Calculated properties

According to MACE-MPA-0+D3(BJ) (machine-learned potential), ordered InP₀.₅Sb₀.₅ in #160 has a bulk modulus of 53 GPa.
According to GGA-PBEsol, Ru₃Zn in #187 has a formation energy of -0.01 eV per atom.
According to WC, LaInAlGe₂ in #156 has a formation energy of -0.42 eV per atom.
At the r²SCAN+D3(BJ) level, MgV₂O₂F₈ in #12 shows a formation energy of -3.10 eV per atom.
According to TM, RuC₂ in #71 has a formation energy of 0.85 eV per atom.
At the GGA-PBEsol level, Zr6InSi in Pm-3 shows a bulk modulus of 111 GPa.
According to r²SCAN, HfNb₂ in #187 has a density of states within about 0.2 eV of the Fermi level of 1.078 states/eV per atom, a mean Fermi velocity of 3.504 10⁵ m/s, a Drude plasma energy (mean over directions) of 4.840 eV, a Drude plasma energy (in the basal plane) of 4.881 eV, a Drude plasma energy (along c) of 4.758 eV and a resistivity times mean free path, ρλ (mean over directions) of 9.448 10⁻¹⁶ Ω m².
In experiments on unstrained LiBeP (anti-PbFCl type, P4/nmm), the density is 1.98 g/cm³. In experiments on unstrained LiBeP (P4/nmm), a = 3.617, c = 6.032 Å. According to GGA-PBEsol, LiBeP in #129 (+1.5% uniaxial deformation along [001]) has a lattice constant a of 3.575 Å, a lattice constant c of 6.041 Å, a density of 2.019 g/cm³, a mean distance to the nearest neighbour of 2.345 Å, a shortest distance from P to its first shell of neighbours of 2.219 Å and a longest distance from P to its first shell of neighbours of 2.219 Å.
According to PBE0-1/3, SrSnTeO₆ in #149 has a calculated smallest direct gap of 6.537 eV, a shear modulus (Hill average) of 50.51 GPa, a Young's modulus (Hill average) of 130.2 GPa, an elastic constant C11 of 242.9 GPa, an elastic constant C12 of 114.9 GPa and an elastic constant C13 of 52.34 GPa.
According to HSE, Li₃Y₂ScS₃Te₃ in #157 has a calculated band gap of 2.28 eV.
At the PET-OMat-S (machine-learned potential) level, ordered Cd₀.₂₅Hg₀.₇₅Te in #121 (shear strain of +6.75% between the [001] and [110] directions) shows an energy relative to the unstrained cell of 10.64 meV/atom and a shear stress of 1.330 GPa.
According to GFN1-xTB (tight binding), Al8As7Sb in P-4m2 has a bulk modulus of 68 GPa.
According to r²SCAN+rVV10, MoSn₂Se₆ in #12 has a volume of 25.1 Å³ per atom.
According to r²SCAN, CaHfSb₂ in #160 (cell parameters taken from CaTiSb₂) has a mean distance to the nearest neighbour of 2.928 Å and a mean distance from the Hf site to its 6 nearest neighbours of 2.881 Å.
According to r²SCAN, Si₆GeC₅ in #157 (shear strain of +3% between the [1-100] and [0001] directions) has an energy relative to the unstrained cell of 4.212 meV/atom and a shear stress of 3.821 GPa.
According to optPBE-vdW, In4P3Sb in R3m has a volume of 29.2 Å³ per atom.
According to r²SCAN+SOC, Mg2Cu3PtZn6 in Imm2 has a density of states within about 0.4 eV of the Fermi level of 0.327 states/eV per atom.
At the r²SCAN level, Zr₂VB₄ in #71 (under biaxial strain of -1.2% in the (001) plane) shows a longest distance from B to its first shell of neighbours of 1.752 Å and a strain normal to the (001) plane of 1.104 %.
According to WC, CaRu₂Sb₂ in #139 has a formation energy of -0.29 eV per atom.
At the GGA-PBEsol level, Nb₃WB₄ in #8 (remark: without LO-TO splitting) shows a highest zone-center phonon of 650 cm⁻¹.
According to TM, Ti3ZrC2As2 in P3m1 has a density of states within about 0.2 eV of the Fermi level of 0.658 states/eV per atom.
According to r²SCAN, Sr₂MnO₃ in #71 (-0.5% uniaxial deformation along [010]) has a lowest optical phonon at the zone centre (negative if imaginary) of 125.5 cm⁻¹.
At the GGA-PBEsol level, SrAl₂H₂ in #164 (cell parameters taken from SrGa₂H₂) shows a density of states within about 0.2 eV of the Fermi level of 0.075 states/eV per atom.
At the r²SCAN level, CsLiZnSe₂ in #119 shows a lowest optical phonon at the zone centre (negative if imaginary) of 57.44 cm⁻¹, a mean lattice thermal conductivity at 300 K of 2.211 W/(m K), a lattice thermal conductivity across the c axis at 300 K of 2.677 W/(m K) and a mean lattice thermal conductivity at 300 K with a single isotope of each element of 2.267 W/(m K).
According to HSE, ordered Mo₀.₂₅W₀.₇₅ in #71 (+2% biaxial strain in (010), no Poisson relaxation) has a density of states within about 0.2 eV of the Fermi level of 0.344 states/eV per atom, a mean Fermi velocity of 8.266 10⁵ m/s, an energy relative to the unstrained cell of 27.84 meV/atom and a mean in-plane stress, positive in tension of 13.60 GPa.
When Ba2CdTeO6 (I4/m) is measured, the band gap is 3.3 eV (powder, diffuse reflectance). At the HSE level, Ba2CdTeO6 in R-3 shows a calculated band gap of 2.92 eV.
At the LAK level, Co₃Si in #225 shows a magnetic moment of 1.21 μB per atom.
According to HSE, EuCuGe3 in I4mm has a formation energy of -0.34 eV per atom.
At the GGA-PBEsol level, TaTi3C2Si2 in Pmm2 shows a lowest optical phonon at the zone centre (negative if imaginary) of 64.21 cm⁻¹.
Experiment gives unstrained HfO2 (P21/c) a volume of 11.53 Å³/atom (diffraction). At the GGA-PBEsol level, HfO2 in P42/nmc (-3% biaxial strain in the (110) plane) shows a volume of 10.4 Å³ per atom.
According to GGA-PBEsol, InGeSbTe₃ in #156 has a bulk modulus of 42 GPa.
At the LDA level, Ti₂Bi in #139 shows a volume of 19.0 Å³ per atom.